Computed values

formula, symmetry, system, theory, result, experimental value
LiGaSe2, Pna21, -, HSE, atomic volume 23.5 Å^3/atom, volume = 22.98 Å³/atom (diffraction)
potassium vanadium sulfide (KV4S8), P-6m2, "double counting: fixed, bands: pbesol, kelvin: 600", "PBEsol+DMFT at 600 K with a fixed double counting, paramagnetic", DMFT bandgap Eg in the PM phase 0.0 eV; m*/m_band (DMFT) 1.59; electronic specific heat coefficient γ per formula unit from dynamical mean-field theory 41.6 mJ/(mol K²); largest long-lived local moment along one axis in paramagnetic DMFT 0.56 μB; largest equal-time local moment along one axis in DMFT 1.85 μB, -